Calculated properties

formula; symmetry; system; expt.; method; remark; volume [Å3/atom]
CaRhNiSi2; I-4m2; -1.2% uniaxial strain along [110]; -; r2SCAN; -; 15.8
NaLiBe2Sb2; P-3m1; +2.4% uniaxial deformation along [11-20]; -; AM05; -; 19.8
SrMn2Bi2; P-3m1; -; -; r2SCAN; not the ground state; 31.0
Cd2Zn3Se3Te2; R3m; -; -; PET-OMat-S (machine-learned potential); -; 28.5
NaMgSb; F-43m; -; NaMgSb (P4/nmm): volume = 27.57 Å³/atom (diffraction); BEEF-vdW; -; 28.8
Nb8Ni3Ru; C2/m; -2% (001) biaxial strain; -; HSE06; -; 15.3
Ti6HfAl; P-6m2; +1% (0001) biaxial strain; -; r²SCAN+SOC; -; 17.9
Hf2AgCu; P4mm; -; -; PBEsol; -; 17.6
hexagonal diamond silicon; P6_3/mmc; +0.5% uniaxial deformation along [0001]; unstrained Si (Fd-3m): volume = 20.02 Å³/atom (298 K, diffraction); PET-MAD-S 1.6 (machine-learned potential); -; 20.3
Ba2AuO2Br; R-3m; -; -; r²SCAN+D3(BJ)-ATM; -; 26.8
InAuSn; F-43m; -; -; r2SCAN; -; 24.3
KLiMgTe2; I-4m2; -; -; rSCAN; -; 31.2
Ba2PtAu; Amm2; at 1.5 GPa; -; HSE06; -; 30.8
BaLa2ZnS5; I4/mcm; -; volume = 24.20 Å³/atom (diffraction); r2SCAN; -; 24.4
CuHg2AlS4; I-42m; -; -; r2SCAN; -; 21.9
MgBi2Te4; R-3m; -; -; r²SCAN+rVV10+SOC; -; 32.4
Zr3S3SeTe2; Cm; +1.5% (001) biaxial strain; -; r²SCAN+D3(BJ); -; 27.0
InSbS3; Cmc2_1; +2.4% uniaxial deformation along [010]; -; HSE06+D3(BJ); -; 23.0
MgZrIrCo; F-43m; +3% (110) biaxial strain; -; HSE12; -; 15.9
Cs2RbIr3S6; Cm; -; -; r2SCAN; -; 22.1
MgPb2SnTeS3; Pm; -; -; HSE06; -; 26.7
ordered Cd0.25Zn0.75S; Amm2; +1.6% (001) biaxial strain; -; PBEsol; -; 20.7
wolframite-type InVO4; P2/c; +1.5% biaxial strain in the (100) plane; unstrained InVO4 (Cmcm): volume = 13.53 Å³/atom (diffraction); r²SCAN+SOC; -; 11.1
gold(I) bromide (AuBr); I4_1/amd; -; volume = 27.85 Å³/atom (diffraction); PBEsol; -; 27.8
ordered Mg0.2Cd0.8S; I-4m2; -; -; PBEsol; -; 24.3
Cd2Hg2ZnSe5; R3m; -1.2% (10-10) biaxial strain; -; Stillinger-Weber (force field); -; 26.4
AgCu7; P4/mmm; -; -; OFR2; -; 12.0
Mg2LaSi2; P4/mmm; -; -; LDA; -; 20.6
YZrB4; P6/mmm; (1,1) superlattice; -; r2SCAN; -; 11.1
BaMg2Sb2; P-3m1; -; volume = 31.92 Å³/atom (diffraction); PBEsol; -; 31.6
HgZn2CdSSe3; Cm; -1.5% (001) biaxial strain; -; BEEF-vdW; -; 26.0
ordered CdS0.8Se0.2; Cm; +1.5% uniaxial deformation along [010]; -; Stillinger-Weber (force field); -; 25.6